MEAM (force field) predicts that NiFe2 in C2/m (remark: doubtful: it relaxed to a cell whose proportions differ from the given one's by over 8%) has an elastic-constant Debye temperature T_D of 393.1 K. Measurements on NiFe2 (alloy, Fm-3m) find a Debye temperature of 372.7 K (from elastic constants, from ultrasonic elastic constants at 298 K).
PBE+D3(BJ) predicts that HgMgS2 in P3m1 has an elastic-constant Debye temperature T_D of 203.5 K.